Simulation summary

1. PdNiGeSi(110) (Pmm2), 9.3 Å film: DFT-PBE vacuum work function 4.5 eV
2. TiSTe, chlorine incorporated on the sulfur sublattice in a sheet, under +3% of biaxial strain in its plane, 1 in 12: DFT-PBEsol (remark: doubtful) vacuum work function 5.0 eV
3. C11b NbSi2 (I4/mmm), (001) surface, 4.1 Å film: DFT-PBEsol vacuum work function 4.5 eV [lab value: NbSi2 (P6222): work function = 4.18 eV (298 K)]
4. hafnium nickel tin half-Heusler(110), 8.6 Å film: DFT-PBE vacuum work function 4.2 eV
5. Sn2GeS2Se4, arsenic incorporated on the selenium sublattice (site 1 of 4) in a sheet, 25% As: DFT-PBEsol (remark: doubtful) vacuum work function 4.6 eV
6. Cr2CO(11-20) (P-6m2), 6.8 Å film: AM05 (remark: doubtful) vacuum work function 4.2 eV
7. TiSn2Se6, two-dimensional crystal: DFT-PBE vacuum work function 5.6 eV
8. Ti2MnCo(110) (P4/mmm), 6.3 Å film: DFT-PBE vacuum work function 4.3 eV
9. graphite (carbon) (P63/mmc), two-dimensional crystal, 2 layers: vdW-DF-cx (remark: doubtful) vacuum work function 4.6 eV [lab value: C (graphene monolayer, P63/mmc): work function = 4.65 eV (monolayer, ultraviolet photoemission spectroscopy)]
10. AuGaAl(11-20) (R-3m), 8.5 Å film: DFT-PBEsol vacuum work function 4.6 eV
11. C14 Mg2Y(10-10), 5.2 Å film: DFT-PBEsol vacuum work function 3.4 eV
12. ordered Zr0.5Ti0.5Si2(110) (F222), 4.3 Å film: DFT-PBEsol vacuum work function 3.6 eV
13. LiRuGa2(110) (Fm-3m), 4.3 Å film: DFT-PBE vacuum work function 3.8 eV
14. Ta2ZrN3(10-10) (P-62m), 4.6 Å film: DFT-PBE vacuum work function 4.8 eV
15. D019 Mg0.75Cd0.25(10-11), 7.4 Å film: DFT-PBEsol vacuum work function 3.8 eV
16. ordered Hf0.5Ti0.5N(010) (Pmmn), 8.8 Å film: rev-vdW-DF2 vacuum work function 2.7 eV